Calculated properties

WNbS<sub>3</sub>Se, 2D slab, uniaxial strain of -1.5% in the sheet plane, transverse to the shortest primitive vector | GFN1-xTB (tight binding) | mean density of states in a window of roughly ±0.2 eV centred on E<sub>F</sub>: 0.728 states/eV per atom | strain energy E<sub>s</sub>: 1.431 meV atom⁻¹ | 2D uniaxial stress σ (positive in tension): -1.099 N/m
rock-salt HfN, +1.5% biaxial strain in (001), no Poisson relaxation | LDA | mean density of states in a window of roughly ±0.2 eV centred on E<sub>F</sub>: 0.303 states/eV per atom | mean magnitude of the group velocity on the Fermi surface: 10.86 10⁵ m/s | strain energy E<sub>s</sub>: 11.79 meV atom⁻¹ | average in-plane stress (tensile positive): 11.04 GPa
tetragonal W<sub>3</sub>Ge<sub>2</sub>Si<sub>4</sub> [I4/mmm] | LDA | mean density of states in a window of roughly ±0.2 eV centred on E<sub>F</sub>: 0.158 states/eV per atom
rhombohedral Zr<sub>2</sub>Ti<sub>2</sub>VN<sub>5</sub> [R-3m], -1.6% (0001) biaxial strain | PBEsol | mean density of states in a window of roughly ±0.2 eV centred on E<sub>F</sub>: 0.428 states/eV per atom | strain energy E<sub>s</sub>: 8.022 meV atom⁻¹ | average in-plane stress (tensile positive): -8.154 GPa
tetragonal La<sub>2</sub>NiTiO<sub>6</sub> [P4/mmm], P = 6 GPa | PBE | mean density of states in a window of roughly ±0.2 eV centred on E<sub>F</sub>: 0.161 states/eV per atom | near-E<sub>F</sub> spin polarization: 10.31 % | maximum local spin moment: 0.533 Bohr magnetons [measured: La2NiTiO6 (P21/c) at ambient pressure: ordered moment 2.05 μB (for Ni, 1.5 K, neutron powder diffraction)]
rhombohedral V<sub>3</sub>MoO<sub>6</sub> [R3] | PBEsol (remark: doubtful) | mean density of states in a window of roughly ±0.2 eV centred on E<sub>F</sub>: 0.304 states/eV per atom | near-E<sub>F</sub> spin polarization: 37.98 %
orthorhombic TaNb<sub>2</sub>C<sub>3</sub> [Immm], +1.5% (001) biaxial strain | r2SCAN | mean density of states in a window of roughly ±0.2 eV centred on E<sub>F</sub>: 0.338 states/eV per atom
Mn2PtNi5 [Pmmm] | PBEsol | mean density of states in a window of roughly ±0.2 eV centred on E<sub>F</sub>: 1.100 states/eV per atom | near-E<sub>F</sub> spin polarization: 13.58 % | maximum local spin moment: 3.174 Bohr magnetons
rock-salt CeN | PBEsol | mean density of states in a window of roughly ±0.2 eV centred on E<sub>F</sub>: 1.214 states/eV per atom | mean magnitude of the group velocity on the Fermi surface: 2.359 10⁵ m/s
ZrNi5 [F-43m] | LDA (VWN) | mean density of states in a window of roughly ±0.2 eV centred on E<sub>F</sub>: 1.096 states/eV per atom
R8 Ge [R-3], -0.75% biaxial strain in the (11-20) plane | GFN1-xTB (tight binding) | mean density of states in a window of roughly ±0.2 eV centred on E<sub>F</sub>: 0.092 states/eV per atom | strain energy E<sub>s</sub>: 0.873 meV atom⁻¹ | average in-plane stress (tensile positive): -0.843 GPa
trigonal NbMo<sub>3</sub>N<sub>4</sub> [P-3m1], same cell size and shape as HfMo<sub>3</sub>N<sub>4</sub> | PBEsol | mean density of states in a window of roughly ±0.2 eV centred on E<sub>F</sub>: 0.470 states/eV per atom
MnCo2Pd [P4mm], +3% uniaxial strain along [110] | optB86b-vdW | mean density of states in a window of roughly ±0.2 eV centred on E<sub>F</sub>: 0.806 states/eV per atom | mean magnitude of the group velocity on the Fermi surface: 2.718 10⁵ m/s | near-E<sub>F</sub> spin polarization: -54.77 % | maximum local spin moment: 3.475 Bohr magnetons
HfZr2N3 [P-3m1], -3% biaxial strain in the (0001) plane | PBEsol | mean density of states in a window of roughly ±0.2 eV centred on E<sub>F</sub>: 0.290 states/eV per atom | strain energy E<sub>s</sub>: 33.59 meV atom⁻¹ | average in-plane stress (tensile positive): -16.02 GPa
NbSe<sub>2</sub>, 2D slab | PBE | mean density of states in a window of roughly ±0.2 eV centred on E<sub>F</sub>: 0.866 states/eV per atom
Fe4Co3 [R3], at 10 GPa | r2SCAN | mean density of states in a window of roughly ±0.2 eV centred on E<sub>F</sub>: 0.746 states/eV per atom | near-E<sub>F</sub> spin polarization: -66.12 % | maximum local spin moment: 2.598 Bohr magnetons